1. W2Mo2S7Se (Pm): GFN1-xTB (tight binding) compression modulus 57 GPa
2. ZrNbSi2 (Pmmm): RPBE average DOS within approximately ±0.2 eV of the Fermi level 0.580 states/eV per atom, average Fermi velocity 5.151 10⁵ m/s
3. zircon-type yttrium phosphate: PBEsol computed direct band gap 6.044 eV [experiment: optical gap 8.55 eV (powder, 7 K, exciton peak in VUV luminescence excitation spectrum)]
4. TaWMo2P4 (Pmm2): PET-OMAD-S (machine-learned potential) ΔHf -0.8 eV atom⁻¹
5. LaYGa2S6 (P4/mmm): PBE average DOS within approximately ±0.2 eV of the Fermi level 0.222 states/eV per atom
6. Sn2Ge5Si (Pm), [100] axis strained uniaxially by +1.5%: GFN1-xTB (tight binding) atomic volume 26 A^3/atom
7. Cd8Se3Te5 (Pm), -3.6% uniaxial strain along [010], other dimensions held: MACE-MPA-0+D3(BJ) (machine-learned potential) E_strain 8.526 meV/atom, axial stress under uniaxial loading (tensile positive) -2.365 GPa
8. NiZnPb2 (P-3m1): PBEsol atomic volume 21 A^3/atom
9. Bi7Sb (R3m), [0001] axis strained uniaxially by -2%: PBE atomic volume 36 A^3/atom
10. In3GaSbAs3 (Pm): LDA ΔHf -0.2 eV atom⁻¹
11. Hf2ZrGeO8 (P2): PBE atomic volume 13 A^3/atom
12. TaNbN2 (P-6m2): PBE a 2.973 Å, unit-cell edge length c 5.592 Å, calculated density 11.71 g/cm^3, mean distance to the closest neighbouring atom 2.213 Å, shortest Ta–neighbor distance in the first coordination shell 2.212 Å, longest Ta–neighbour distance in the first coordination sphere 2.212 Å
13. HfSiSe (P4/nmm): r2SCAN+rVV10 wavenumber of the lowest-lying optical phonon at the Brillouin zone centre (negative if imaginary) 95.54 cm⁻¹
14. Ni3Au3Sn2 (P-6m2): r2SCAN+rVV10 (remark: doubtful: it includes the strain energy of another functional's geometry) ΔHf 0.0 eV atom⁻¹
15. TlNiFeF6 (C2/c): PBE+U a 10.45 Å, b 10.44 Å, unit-cell edge length c 7.303 Å, lattice parameter β (conventional cell) 134.3 °
16. NaLaPb2O6 (Amm2): SevenNet-0 (machine-learned potential) ΔHf -1.6 eV atom⁻¹